Calculated properties

Crystal, Symmetry, System, Method, Remark, Result, measured
AgAu₃Sn, C2/c, -, r2SCAN, -, K0 105 GPa, -
ordered In₀.₆₂₅Ga₀.₃₇₅P, C2/m, -, LDA, doubtful: it includes the strain energy of another functional's geometry, formation energy per atom -0.03 eV atom⁻¹, -
BaLaFe₂O₆, P4/mmm, -, HSE06, doubtful: it includes the strain energy of another functional's geometry, formation energy per atom -2.38 eV atom⁻¹, -
MgBeSi₂As₄, I-4, -, MN15, -, mean atomic volume 20.9 Å^3/atom, -
TaFeNi₂, P4/mmm, -, PBEsol+DMFT, -, maximum PM-phase persistent d-shell moment 0.587 μB; max. instantaneous d moment 1.789 μB; m*/m_band 1.617, -
Sn₃Bi, I-42d, -, PBEsol, -, mean atomic volume 28.4 Å^3/atom, -
chalcopyrite silver gallium sulfide, I-42d, -, WC, -, mean atomic volume 21.3 Å^3/atom, volume = 21.30 Å³/atom (diffraction)
hexagonal La2O3, P-3m1, +4.5% shear strain between [1-100] and [0001], HSE06, -, calculated E_gap 5.24 eV, unstrained La2O3 (P-3m1): band gap = 5.9 eV